Calculated properties

Sc$_5$Pt$_4$Sn in P4/mmm, [100] axis strained uniaxially by +0.8%
functional: DFT (r2SCAN)
remark: doubtful: the k-mesh, or the interpolation on it, may be too coarse
strain energy E$_s$: 0.299 meV/atom
uniaxial stress (tension positive): 0.351 GPa

NiPt3Si8 in Pm-3m, +2.4% biaxial strain in the (110) plane
functional: WC
power reflection coefficient at 589 nm: 43.74 %
n at 193 nm: 2.174
imaginary refractive index (193 nm): 2.340

Ba2LaRuO6 in R-3
functional: LAK
highest spin moment of any atom: 2.086 μB
expt.: Ba2LaRuO6 (P-1): ordered moment 1.96 μB (powder, for Ru, neutron diffraction)

La3Cu2Sn4 in C2/m, +2% biaxial strain in the (100) plane
functional: DFT (LDA)
theoretical band gap E$_g$: 0.00 eV

CoAu$_2$SnIn in P3m1
functional: MACE-MPA-0 (machine-learned potential)
elastic tensor component C$_{44}$: 26.53 GPa
ν$_H$: 0.358
aggregate compressional wave velocity V$_P$: 3.152 km/s
transverse elastic wave velocity in the polycrystal: 1.484 km/s
Θ$_D$ (elastic): 183.4 K

La$_2$NiFeSi$_4$ in Amm2
functional: N12
theoretical band gap E$_g$: 0.00 eV

Pt$_2$Co$_3$Si$_4$ in P3m1
functional: DFT-PBEsol
N(E) within ~0.2 eV of E$_F$: 0.606 states/eV per atom

Zr2TiV6Mn3 in Immm
functional: HSEsol
N(E) within ~0.4 eV of E$_F$: 0.743 states/eV per atom

ordered Ga$_{0.5}$Al$_{0.5}$Se$_{0.875}$S$_{0.125}$ in P3m1, biaxial ε$_∥$ = +4.5%, (0001) plane
functional: rVV10
V/N: 26.7 Å3/atom

Ta$_3$Ti$_3$Ir$_2$ in R32
functional: MACE-MPA-0 (machine-learned potential)
compression modulus: 208 GPa

Cu$_2$GeS$_3$ in Imm2, biaxial ε$_∥$ = +1%, (001) plane
functional: DFT-PBEsol
V/N: 18.2 Å3/atom

ordered TiTaSe$_{3.5}$Te$_{0.5}$ in Pm
functional: DFT (LDA)
N(E) within ~0.4 eV of E$_F$: 0.476 states/eV per atom

NaLiBeGeSe$_4$ in I$\bar{4}$, [001] axis strained uniaxially by +1%
functional: DFT (LDA)
orientationally averaged effective hole mass (harmonic average): 0.637 m0
strain energy E$_s$: 0.026 meV/atom
uniaxial stress (tension positive): 0.130 GPa

Sr$_2$IrInO$_6$ in C2/m, +1.5% biaxial strain in (001), no Poisson relaxation
functional: DFT (r2SCAN)
magnetization M: 0.20 μB/atom

InAl$_5$AsSb$_5$ in P3m1
functional: SevenNet-l3i5 (machine-learned potential)
V/N: 30.2 Å3/atom

AgAuCu$_3$In in P3m1
functional: DFT-PBEsol
formation energy per atom: -0.01 eV atom⁻¹

RhCo3Ag3Pt in P-4m2
functional: BEEF-vdW
N(E) within ~0.2 eV of E$_F$: 1.165 states/eV per atom
near-E$_F$ spin polarization: -70.11 %
highest spin moment of any atom: 1.928 μB

IrF$_2$I$_2$ in Cmmm
functional: DFT (LDA)
remark: doubtful: it includes the strain energy of another functional's geometry
formation energy per atom: -1.18 eV atom⁻¹

MgCd$_3$Zn$_2$S$_6$ in P3m1, biaxial ε$_∥$ = -1%, (11$\bar{2}$0) plane
functional: DFT (r2SCAN)
m$_e$*: 0.20 m0

MgCu$_4$Sn in F$\bar{4}$3m, uniaxial strain ∥ [001]: -2.25%, transverse dimensions constant
functional: DFT-PBEsol
N(E) within ~0.2 eV of E$_F$: 0.147 states/eV per atom
strain energy E$_s$: 4.694 meV/atom
uniaxial stress (tension positive): -4.536 GPa

vacancy-ordered double perovskite Rb$_2$SeBr$_6$, at a pressure of 2 GPa
functional: DFT-PBEsol
V/N: 28.8 Å3/atom

inverse Heusler Mn$_2$CoGe, [110] axis strained uniaxially by +1.2%
functional: DFT (r2SCAN)
theoretical band gap E$_g$: 0.00 eV

Sb2S3 in P21/m
functional: SOGGA
VRH shear modulus G: 16.72 GPa
modulus of elasticity (Hill average): 42.12 GPa
ν$_H$: 0.259
aggregate compressional wave velocity V$_P$: 3.436 km/s
transverse elastic wave velocity in the polycrystal: 1.958 km/s

cooperite (PtS), +1.5% biaxial strain in (001), no Poisson relaxation
functional: GW (G0W0@PBE)
theoretical smallest direct gap: 1.169 eV
expt.: unstrained PtS (tetragonal, B17, P42/mmc): optical gap 0.8 eV (polycrystal)